compound  space group  experiment  method  remark  enthalpy of formation [eV per atom]
ZrGeS3Te  P3m1  -  r2SCAN  doubtful: it includes the strain energy of another functional's geometry  -0.78
IrMnBr6  R-3  -  HSE06  doubtful  -0.63
Co2MnAl  P4/mmm  Co2MnAl (alloy, Pm-3m): formation enthalpy -110.4 kJ/mol (298 K, high-temperature direct synthesis calorimetry)  SevenNet-0 (machine-learned potential)  -  -0.33
MgHg3S2Te2  R3m  -  PET-MAD-S 1.6 (machine-learned potential)  -  -0.40
LaPtIn3  I4mm  -  BEEF-vdW  -  -0.55
PtZnSb  F-43m  -  PET-MAD-S 1.6 (machine-learned potential)  -  -0.45
Pd2Ta  I4/mmm  -  r2SCAN  -  -0.45
Ga2AlAsO7  Cm  -  r2SCAN+D3(BJ)  doubtful: it includes the strain energy of another functional's geometry  -2.13
Bi2Pb3S6  R-3m  -  r2SCAN+rVV10  -  -0.62
SrBa2NAs  P4/mmm  -  HSE06  -  -0.85
GaCd2AgSe4  I-42m  -  LDA  -  -0.44
AuAgLu2Sr2S6  Amm2  -  PET-OMAD-S (machine-learned potential)  -  -1.52
ZnS  P6222  ZnS (phase not stated): formation enthalpy -201.7 kJ/mol (298 K)  HSE06  doubtful: it includes the strain energy of another functional's geometry  -0.78
InIrLi2  F-43m  -  HSE06  -  -0.31
Na2AlGaSe4  I-42m  -  WC  -  -0.98
Hg2SiSe2S2  P1  -  WC  doubtful: it includes the strain energy of another functional's geometry  -0.36
L11 PdPt  R-3m  -  PET-MAD-S 1.6 (machine-learned potential)  -  -0.07
RhZrTa4  P4/mmm  -  r2SCAN  -  -0.10
Zn3Ni2Zr  P6/mmm  -  HSE06  -  -0.32
ordered SnS0.5Se0.25Te0.25  Cm  -  optB86b-vdW  doubtful: it includes the strain energy of another functional's geometry  -0.46
Al3PtWTi  Amm2  -  SevenNet-0 (machine-learned potential)  -  -0.63
Ni2CuY3  P4/mmm  -  BEEF-vdW  -  -0.37
ordered Ga0.2Al0.8Sb  I-4  -  r2SCAN+D3(BJ)  doubtful: it includes the strain energy of another functional's geometry  -0.22
palmierite-type Ba3P2O8  -  formation enthalpy -4174 kJ/mol (298.15 K)  r2SCAN  -  -3.15
Ag4ZnCuAl2  Cmmm  -  vdW-DF-cx  doubtful: it includes the strain energy of another functional's geometry  -0.09
NiHfZrSi3  Amm2  -  r2SCAN+rVV10  doubtful: it includes the strain energy of another functional's geometry  -0.52
Cs2ZnCl3F2  Amm2  -  r2SCAN+SOC  -  -1.97
Ni2CuPt6Co3  C2/m  -  r2SCAN  -  -0.09
TiNb3Pd8  Immm  -  PET-MAD-S 1.6 (machine-learned potential)  -  -0.47
SnIn2Ni3  P6/mmm  -  SCAN+rVV10  -  -0.23
Ni2RuPtSi2  P4mm  -  PBEsol  -  -0.60
ordered Al0.75In0.25P0.75Sb0.25  Pmm2  -  PBEsol  -  -0.34